AuBiS2 (R-3m) by r2SCAN (remark: without LO-TO splitting) -> ω_max(Γ) 391 cm^-1
TaGe2 (Fddd) by HSE06 -> computed energy band gap 0.00 eV [measured: TaGe2 (C40, P6222): band gap 0 eV (a metal, no gap)]
In6WO12 (R-3), -2.4% strain applied along the [0001] axis by r2SCAN -> volume 12.2 Å³ per atom [measured: unstrained In6WO12 (R-3): volume 12.19 Å³/atom (diffraction)]
rock-salt BaTe by r2SCAN -> unit cell dimension a 7.066 angstrom, density ρ 4.988 g/cm3, avg. NN distance r_NN 3.533 angstrom, average bond length from Te to its 6 closest atoms 3.533 angstrom [measured: a = 7 Å (cF8), density 5.13 g/cm³ (298 K)]
Cs2CaMnBr6 (P-3m1) by r2SCAN+rVV10 -> computed energy band gap 2.87 eV
LiN3 (R-3m) by LDA -> computed energy band gap 3.48 eV
CsKLi2Te2 (P4mm) by HSE06 -> volume 33.5 Å³ per atom
Hg2MgZn3S6 (Cm) by HSE06 -> unit cell dimension a 19.71 angstrom, b lattice parameter 3.973 angstrom, c-axis length 6.891 angstrom, density ρ 5.043 g/cm3, avg. NN distance r_NN 2.400 angstrom, β (conventional cell) 96.72 deg
GaB4N4Sb (Imm2) by optB88-vdW -> density of states N(E) averaged over approximately E_F ± 0.2 eV 0.129 states/eV per atom
ScPdAs (F-43m) by r2SCAN -> compression modulus 118 GPa
Cd2Be5Te7 (R3m) by MACE-MPA-0 (machine-learned potential) (remark: without LO-TO splitting) -> ω_max(Γ) 500 cm^-1
Na2CuPS4 (I-42m) by PBEsol (remark: without LO-TO splitting) -> ω_max(Γ) 517 cm^-1
K2CaSn2S4 (C2/m), +3.6% biaxial strain parallel to (100), zero out-of-plane strain by PBEsol (remark: without LO-TO splitting) -> ω_max(Γ) 301 cm^-1
BaHfBi2 (R-3m), -2% (0001) biaxial strain by MS-PBEl -> volume 33.1 Å³ per atom
MgAuSb (F-43m) by HSE06 -> computed energy band gap 0.00 eV
Cd2Zn4Se4STe (P1) by PBEsol -> speed of sound (shear waves, polycrystal) 2.033 km/s, θ_D^el 233.8 K
Ta2Nb7 (C2/m), -2% biaxial strain in the (100) plane by PBEsol -> volume 17.4 Å³ per atom
YPdZnGe2 (I-4m2) by PBEsol -> volume 17.6 Å³ per atom
ScSb (P63/mmc), under 1 GPa by HSEsol -> volume 24.8 Å³ per atom [measured: ScSb (Fm-3m) at ambient pressure: volume 24.87 Å³/atom (diffraction)]
C15 Cr2Zr (Fd-3m) by optPBE-vdW -> volume 15.2 Å³ per atom [measured: volume 15.65 Å³/atom (diffraction)]
Sr2ScSbO6 (I4/m), +0.8% (110) biaxial strain by PBEsol -> energy difference ΔE with respect to the unstrained lattice 1.710 meV/atom, mean in-plane stress (negative in compression) 2.614 GPa
Ge5S2Se3 (I4/mmm) by vdW-DF2 -> conduction-band effective mass 0.20 mₑ
La2AsBi (R-3m) by revTPSS -> volume 32.3 Å³ per atom
Li3Cu (Fm-3m) by rMS-RPBEl -> formation enthalpy 0.04 eV per atom